Simulation summary

formula & symmetry & case & theory & remark & result & expt. \\
\hline
Rb$_{2}$AgTlI$_{4}$ & No. 10 & - & PBEsol & - & formation energy -1.0 eV/atom & - \\
La$_{2}$In$_{3}$GaAl$_{4}$ & No. 38 & - & HSE06 & - & formation energy -0.4 eV/atom & - \\
CsKBe$_{2}$Br$_{6}$ & No. 8 & under biaxial strain of +1.5% in the (100) plane, other dimensions fixed & PBEsol & - & mean electronic relative permittivity 2.915; long-wavelength refractive index (mean over directions) 1.707 & - \\
ScRh$_{2}$Pt & No. 123 & - & BEEF-vdW & - & elastic Debye temperature 374.0 K & - \\
Cu2ZnSnSe2S2 & Cmm2 & - & rev-vdW-DF2 & - & formation energy -0.5 eV/atom & - \\
ScAlN$_{2}$ & No. 123 & - & HSE06 & - & computed band gap 1.8 eV & - \\
tetragonal perovskite KNbO$_{3}$ & - & under uniaxial strain of -1.5% in the [001] direction & LDA & doubtful; without LO-TO splitting & highest zone-center phonon 534 cm-1 & unstrained KNbO3 (orthorhombic perovskite, Amm2): highest zone-centre phonon 600 cm⁻¹ (ceramic, 300 K, Raman) \\
BaSr$_{2}$Sb$_{2}$ & No. 164 & - & HSE06 & doubtful: two programs disagree under PBEsol & volume 43 Å³/atom & - \\
BaLiSi & P63/mmc & - & PET-OMat-S (machine-learned potential) & doubtful: it relaxed to a cell whose proportions differ from the given one's by over 8%; without LO-TO splitting & highest zone-center phonon 301 cm-1 & - \\
L12 PtNi$_{3}$ & No. 221 & +2% isotropic strain within the (110) plane & r2SCAN & - & volume 12 Å³/atom & - \\
SrYScTe$_{4}$ & No. 10 & - & PBEsol & - & electron effective mass 0.35 m_e & - \\
antifluorite Mg$_{2}$C & - & under biaxial strain of +3% in the (001) plane, other dimensions fixed & r2SCAN+D4 & - & static dielectric constant 17 & - \\